PBE gives NiPt (R-3m) a density of 15.53 g/cc, a mean nearest-neighbour (NN) spacing of 2.639 Å, a unit-cell parameter a of 2.717 Å, a cell length c of 12.73 Å and a d_min(Pt–any atom) of 2.639 Å.

PBE predicts that Al2TeO6 (Cmmm) has a density of 5.065 g/cc, a mean nearest-neighbour (NN) spacing of 1.893 Å, a unit-cell parameter a of 6.253 Å, a cell parameter along the b axis of 6.520 Å and a cell length c of 8.929 Å.

PBEsol gives Sc3NbN4 (Pm-3m) a density of 5.457 g/cc, a mean nearest-neighbour (NN) spacing of 2.210 Å, a unit-cell parameter a of 4.420 Å and an average distance from the Nb site to its 6 nearest neighbors of 2.210 Å.

When Ge3N4 (P63/m) is measured, a = 8.038, c = 3.074 Å (powder). When Ge3N4 (phase not stated) is measured, the density is 5.25 g/cm³ (300 K). PBE gives beta-Ge3N4 (P63/m) a density of 5.104 g/cc, a mean nearest-neighbour (NN) spacing of 1.854 Å, a unit-cell parameter a of 8.130 Å, a cell length c of 3.114 Å and an average distance from the Ge site to its 4 nearest neighbors of 1.857 Å.

r2SCAN gives vacancy-ordered double perovskite Cs2SnCl6 (+2.4% biaxial strain in the (001) plane) a density of 3.360 g/cc, a mean nearest-neighbour (NN) spacing of 2.735 Å, a minimum first-shell distance around Cs of 3.716 Å, a longest Cs bond length in the first coordination shell of 3.797 Å and a (001) out-of-plane strain of -2.254 %.

Experiment gives ScN (Fm-3m) a density of 4.2 g/cm³. PBE gives h-ScN (P63/mmc) a density of 3.621 g/cc, a mean nearest-neighbour (NN) spacing of 2.151 Å, a unit-cell parameter a of 3.725 Å, a cell length c of 4.500 Å and an average distance from the Sc site to its 4 nearest neighbors of 2.175 Å.

PBEsol gives InGaSb2 (Cm) a density of 5.650 g/cc, a mean nearest-neighbour (NN) spacing of 2.689 Å, a unit-cell parameter a of 7.707 Å, a cell parameter along the b axis of 13.36 Å, a cell length c of 7.330 Å and a β angle of the conventional unit cell of 90.00 degrees.

Experimentally, CdGa2Se4 (I-4) has a density of 5.32 g/cm³ (defect chalcopyrite) and a = 5.743, c = 10.756 Å (structure refinement). PBEsol predicts that defect chalcopyrite CdGa2Se4 (I-4) has a density of 5.334 g/cc, a mean nearest-neighbour (NN) spacing of 2.452 Å, a unit-cell parameter a of 5.725 Å, a cell length c of 10.78 Å and an average distance from the Se site to its 3 nearest neighbors of 2.493 Å.

Experiment gives GeO2 (phase not stated) a density of 4.25 g/cm³. PBE predicts that beta-quartz GeO2 (P6222) has a density of 3.441 g/cc, a unit-cell parameter a of 5.426 Å and a cell length c of 5.941 Å.

Experiment gives Sn (Fd-3m) a density of 5.75 g/cm³ (gray tin). LDA predicts that alpha-Sn (Fd-3m) (remark: doubtful) has a density of 5.811 g/cc.

Experimentally, KBa4Bi3O (I4/mcm) has a = 8.968, c = 16.664 Å (single crystal, single-crystal X-ray diffraction). PBE gives KBa4Bi3O (I4/mcm) a density of 5.831 g/cc, a mean nearest-neighbour (NN) spacing of 2.930 Å, a unit-cell parameter a of 9.102 Å, a cell length c of 16.93 Å and a Bi-site bond distance averaged over the first neighbor shell of 3.954 Å.

Measurements on CdSiO3 (phase not stated) find a density of 4.928 g/cm³. PBE+D3(BJ) gives CdSiO3 (C2/m) a density of 5.155 g/cc, a mean nearest-neighbour (NN) spacing of 1.752 Å, a unit-cell parameter a of 13.55 Å, a cell parameter along the b axis of 2.978 Å, a cell length c of 6.056 Å and a β angle of the conventional unit cell of 96.28 degrees.

PBE gives TiGeO4 (Cmmm) a density of 5.022 g/cc, a mean nearest-neighbour (NN) spacing of 1.924 Å, a unit-cell parameter a of 6.458 Å, a cell parameter along the b axis of 6.488 Å, a cell length c of 2.912 Å and an average distance from the Ti site to its 6 nearest neighbors of 1.964 Å.

PBE gives Cu5In3 (P-6m2) a density of 8.254 g/cc, a mean nearest-neighbour (NN) spacing of 2.569 Å, a unit-cell parameter a of 4.351 Å, a cell length c of 8.127 Å and an In-site bond distance averaged over the first neighbor shell of 2.818 Å.

When LaTe (Fm-3m) is measured, the density is 6.68 g/cm³ (cubic, theoretical density) and a = 6.436 Å (diffraction). PBEsol gives rock-salt LaTe a density of 6.784 g/cc, a mean nearest-neighbour (NN) spacing of 3.195 Å, a unit-cell parameter a of 6.390 Å and an average distance from the Te site to its 6 nearest neighbors of 3.195 Å.

In experiments on BaSnO3 (Pm-3m), the density is 7.23 g/cm³ (calculated from lattice parameter). PBEsol gives BaSnO3 (R-3) a density of 6.236 g/cc, a mean nearest-neighbour (NN) spacing of 2.185 Å, a unit-cell parameter a of 5.708 Å, a cell length c of 17.21 Å and an average distance from the Ba site to its 6 nearest neighbors of 2.710 Å.